First-principles data

According to rVV10, Au$_{4}$Br$_{3}$F (Cmm2, #35) has a calculated maximum gap around the Fermi energy of 0.887 eV and a calculated electronic gap between occupied and empty levels of 0.887 eV.
At the LDA level, Mg substituting for Li in LiCN (Pnma) (1 in 16) shows a calculated maximum gap around the Fermi energy of 5.005 eV and a calculated electronic gap between occupied and empty levels of 0.152 eV.
According to HSE06, a neutral Cd-on-Te antisite (site 1 of 2) in Cd5S3Te2 (Cm) (30-atom cell) has a calculated maximum gap around the Fermi energy of 0.993 eV and a calculated electronic gap between occupied and empty levels of 0.993 eV. In experiments on CdS0.6Te0.4 (alloy), the optical gap is 1.54 eV (film, direct allowed transition, Tauc plot).
According to HSE06, Si on the O site (site 3 of 4) in CaGe$_{2}$O$_{5}$ (Pbam, #55) (1/20 substitution) has a calculated maximum gap around the Fermi energy of 2.547 eV and a calculated electronic gap between occupied and empty levels of 2.547 eV.
According to DD-r2SCANH, Na substituting for K in RbKMg2H6 (P4/mmm) (1 in 4) has a calculated maximum gap around the Fermi energy of 4.837 eV and a calculated electronic gap between occupied and empty levels of 4.837 eV.
At the r2SCAN level, AlN$_{6}$Sc$_{3}$Y$_{2}$ (Pm, #6) shows a calculated maximum gap around the Fermi energy of 0.520 eV and a calculated electronic gap between occupied and empty levels of 0.520 eV.
At the PBEsol level, Sc2GaAl3N6 (P4mm) shows a calculated maximum gap around the Fermi energy of 0.624 eV and a calculated electronic gap between occupied and empty levels of 0.624 eV.
At the DD-r2SCANH level, triclinic BiO$_{4}$Ta shows a calculated maximum gap around the Fermi energy of 4.759 eV and a calculated electronic gap between occupied and empty levels of 4.759 eV. Experiment gives it a band gap of 2.77 eV (powder, UV-visible diffuse reflectance).
At the r2SCAN level, a neutral H interstitial in Ca5Se4Te (I4/m) (30-atom cell) shows a calculated maximum gap around the Fermi energy of 1.246 eV and a calculated electronic gap between occupied and empty levels of 1.004 eV.
According to r2SCAN+rVV10+SOC, Ti on the Sr site in O$_{3}$SnSr (Imma, #74) (1/8 substitution) has a calculated maximum gap around the Fermi energy of 1.345 eV and a calculated electronic gap between occupied and empty levels of 0.810 eV. Experimentally, undoped O3SnSr (Pnma) has a band gap of 4.1 eV.
At the HSE06 level, In on the Hg site in Ag$_{2}$HgS$_{4}$Si (Pmn2$_{1}$, #31) (1/4 substitution) shows a calculated maximum gap around the Fermi energy of 1.345 eV and a calculated electronic gap between occupied and empty levels of 0.000 eV.
According to HSE06, Hg on the Cd site in As$_{4}$Cd$_{2}$Ge (Pnma, #62) (1/8 substitution) has a calculated maximum gap around the Fermi energy of 0.574 eV and a calculated electronic gap between occupied and empty levels of 0.574 eV.
At the HSE06 level, Mg2Ge3O8 (P63mc) shows a calculated maximum gap around the Fermi energy of 4.841 eV and a calculated electronic gap between occupied and empty levels of 4.841 eV.
According to TASK, Rh on the Nb site in ilmenite-type LiNbO$_{3}$ (1/8 substitution) has a calculated maximum gap around the Fermi energy of 2.140 eV and a calculated electronic gap between occupied and empty levels of 0.124 eV. When undoped LiNbO3 (R3c) is measured, the optical gap is 3.8 eV (optical absorption).
According to HISS, Si substituting for C in Sc2CF2 (P-3m1) (12.5% Si) has a calculated maximum gap around the Fermi energy of 1.576 eV and a calculated electronic gap between occupied and empty levels of 1.576 eV.
According to HSE06@PBE, Mg$_{2}$N$_{2}$Sr (P4mm, #99) has a calculated maximum gap around the Fermi energy of 2.184 eV and a calculated electronic gap between occupied and empty levels of 2.184 eV.
At the DD-PBE0 level, Al$_{3}$As$_{6}$GaIn$_{2}$ (P1, #1) shows a calculated maximum gap around the Fermi energy of 1.283 eV and a calculated electronic gap between occupied and empty levels of 1.283 eV.
According to HSE06, a neutral As-on-Al antisite defect in AlAs$_{3}$Ga$_{4}$P$_{2}$ (Imm2, #44) (calculated in a cell of 50 atoms) has a calculated maximum gap around the Fermi energy of 1.003 eV and a calculated electronic gap between occupied and empty levels of 1.003 eV.
At the HSE06 level, Mg$_{2}$O$_{7}$Zn$_{5}$ (C2/m, #12) shows a calculated maximum gap around the Fermi energy of 3.380 eV and a calculated electronic gap between occupied and empty levels of 3.380 eV.
At the DD-RSH-CAM level, Te on the I site (5-fold site) in CaCsI$_{3}$ (Cmcm, #63) (1/18 substitution) (remark: doubtful) shows a calculated maximum gap around the Fermi energy of 3.045 eV.
At the DD-r2SCANH level, Ta on the vanadium site in monoclinic LaO$_{4}$V (1/4 substitution) shows a calculated maximum gap around the Fermi energy of 6.166 eV and a calculated electronic gap between occupied and empty levels of 6.166 eV. Experiment gives undoped LaO4V (monoclinic monazite, P21/c) a band gap of 3.5 eV (powder).
According to PBEsol, a neutral Ar interstitial in RaThN2 (P63/mmc) (32-atom cell) has a calculated maximum gap around the Fermi energy of 0.621 eV and a calculated electronic gap between occupied and empty levels of 0.621 eV.
At the DD-RSH-CAM level, Sb on the Bi site (3-fold site) in BiLuO$_{3}$ (Cc, #9) (1/8 substitution) shows a calculated maximum gap around the Fermi energy of 4.608 eV and a calculated electronic gap between occupied and empty levels of 4.608 eV.
At the HISS level, Bi$_{2}$GeO$_{5}$ (Cm, #8) shows a calculated maximum gap around the Fermi energy of 3.570 eV and a calculated electronic gap between occupied and empty levels of 3.570 eV. Experiment gives Bi2GeO5 (orthorhombic, Cmc21) an optical gap of 3.35 eV (powder, nanostructure, from absorption edge near 370 nm, nanosheet microflowers, UV-vis diffuse reflectance).